## rhombohedral lanthanum aluminium oxide in R$\bar{3}$c
PBE results
mean clamped-ion dielectric constant: 4.703
polarization-averaged long-wavelength refractive index: 2.169
refractive index difference n$_{e}$ − n$_{o}$: -0.021
measured: electronic permittivity = 4.51 (perovskite, single crystal, FTIR reflectivity with factorized TO-LO fit), refractive index = 2 (at 1240 nm, spectroscopic ellipsometry)

## ordered Zr$_{0.5}$Ti$_{0.5}$O$_{2}$ in Pmn2$_{1}$, (100) surface, 7.8 Å thin film
PBEsol results
ionization potential: 7.37 eV

## rhombohedral elemental antimony in R$\bar{3}$m, Sn$_\text{Sb}$, on 1 of 32 sublattice sites
PBEsol results
remark: doubtful: it includes the strain energy of another functional's geometry
substitution energy: -0.08 eV

## ordered AlP$_{0.5}$As$_{0.5}$ in Cm, P$_\text{i}$[0], 36-atom cell, μ$_{i}$ = μ$_{i}$(pure element)
r2SCAN results
remark: doubtful
formation energy E$_{f}$: 3.77 eV

## ordered Ba$_{0.5}$Sr$_{0.5}$FI in P2$_{1}$/m, (010) surface, 4.6 Å thin film
PBE results
ionization potential: 6.31 eV

## Ge$_{2}$As$_{2}$Te$_{5}$ in P$\bar{3}$m1, V$_\text{Ge}$[0], 36-atom cell, μ$_{i}$ = μ$_{i}$(pure element)
rev-vdW-DF2 results
remark: doubtful
formation energy E$_{f}$: 0.42 eV

## HfZr$_{2}$N$_{3}$ in P$\bar{3}$m1
PET-OMAD-S (machine-learned potential) results
frequency of the lowest Γ-point optical mode (negative values denote imaginary frequencies): 122.6 cm⁻¹

## ordered W$_{0.5}$Mo$_{0.5}$S$_{1.25}$Se$_{0.75}$ in Cm, two-dimensional (2D) nanosheet, 1 monolayer
PBE+D3(BJ) results
cleavage energy: 0.54 J m-2

## ordered Si$_{0.5}$Ge$_{0.5}$ in R$\bar{3}$m
PBEsol results
volume per atom: 21.4 Å³/atom

## RuNiSi$_{4}$ in P4/mmm
PBEsol results
volume per atom: 13.9 Å³/atom

## yttrium hypocarbide electride, (11$\bar{2}$0) surface, 3.6 Å thin film
r2SCAN results
remark: doubtful: it includes the strain energy of another functional's geometry
surface energy σ: 1.19 J m-2

## AlB$_{2}$N$_{2}$P in Cm
PBE+D3(BJ) results
Voigt–Reuss–Hill shear modulus: 48.79 GPa
E$_{Hill}$: 121.4 GPa
Poisson's ratio (Hill): 0.244

## MgCd2O3 in P3m1
PET-MAD-S 1.6+D3(BJ) (machine-learned potential) results
volume per atom: 14.5 Å³/atom

## monoclinic chromic chloride, two-dimensional (2D) nanosheet, 1 monolayer
rev-vdW-DF2 results
maximum atom-resolved spin moment: 2.843 μB

## WSiC2 in P63mc, N substituting for C (4-fold site), 1 in 16
PBE results
a-axis length: 3.097 Å
unit-cell parameter c: 11.28 Å
average distance from the dopant site to its 4 nearest neighbors: 2.006 Å
volumetric strain based on volume per atom: -0.594 %

## Al$_{2}$AsBi in R3m, (11$\bar{2}$0) surface, 4.2 Å thin film
revPBE results
E$_{vac}$ − E$_{CBM}$: 3.44 eV

## η-AuSn$_{4}$ in Ccce, (001) surface, 9.7 Å thin film
PBEsol results
work function: 4.41 eV

## MnCoP in Pnma, (010) surface, 6.8 Å thin film
PW91 results
work function: 4.59 eV

## Ga$_{2}$AlAs$_{3}$ in Cc
r2SCAN results
E$_{f}$: -0.50 eV/atom

## Mg$_{2}$Y Laves phase, Sr$_\text{Y}$, doped with 25% strontium
PBE results
N(E) within ~0.4 eV of E$_{F}$: 0.988 states/eV per atom

## α-tellurium(IV) oxide
PBE results
a-axis length: 4.976 Å
unit-cell parameter c: 7.628 Å
measured: a = 4.81, c = 7.613 Å (paratellurite, tetragonal)

## ordered Ge$_{0.2}$Si$_{0.8}$ in C2/m, (100) surface, hydrogen-terminated film, 11.3 Å thick
PBE results
surface formation energy with respect to the bulk and H$_{2}$ molecules: 0.263 J m-2

## ordered Ge$_{0.5}$Si$_{0.5}$O$_{2}$ in P$\bar{4}$2$_{1}$m, (100) surface, 8.5 Å thin film
PW91 results
E$_{vac}$ − E$_{CBM}$: 5.28 eV

## MgScGaO$_{4}$ in R3m
MACE-MPA-0 (machine-learned potential) results
volume per atom: 11.6 Å³/atom

## Ge$_{7}$C in Cm, (010) surface, 7.6 Å thin film
PBE+D3 results
E$_{vac}$ − E$_{CBM}$: 4.55 eV

## ordered Ta$_{0.5}$Nb$_{0.5}$W in C2/c
PBE results
E$_{f}$: -0.06 eV/atom

## Janus SnSSe in P3m1, sheet, 2 layers
PBE+D3 results
hole effective mass m$_{h}$* harmonically averaged over directions: 0.412 m_0

## Zn$_{2}$PI in P3m1
PBE0@PBE results
calculated direct gap E$_{g}$,dir: 2.473 eV

## ordered SnS$_{0.5}$Se$_{1.5}$ in P$\bar{1}$, S$_\text{Se}$[0] (site 2 of 3), 24-atom cell, μ$_{i}$ = μ$_{i}$(pure element)
PBE+D3(BJ) results
formation energy E$_{f}$: -0.23 eV

## Ti$_{2}$N$_{2}$O in Cmc2$_{1}$, (010) surface, 12.1 Å thin film
PW91 results
E$_{vac}$ − E$_{CBM}$: 2.39 eV

## ordered Hg$_{0.5}$Zn$_{0.5}$Se$_{0.5}$Te$_{0.5}$ in P3m1, Sb$_\text{Te}$, on 1 of 9 sublattice sites
HSE06+D3(BJ) results
total magnetization of the cell: 2.997 μB
maximum atom-resolved spin moment: 0.291 μB

## Ti3CN2 in P-3m1, Hf substituting for Ti (next to 3 C and 3 N), 1 in 12
PBEsol results
a-axis length: 3.017 Å
unit-cell parameter c: 7.389 Å
average distance from the dopant site to its 6 nearest neighbors: 2.186 Å
volumetric strain based on volume per atom: 2.142 %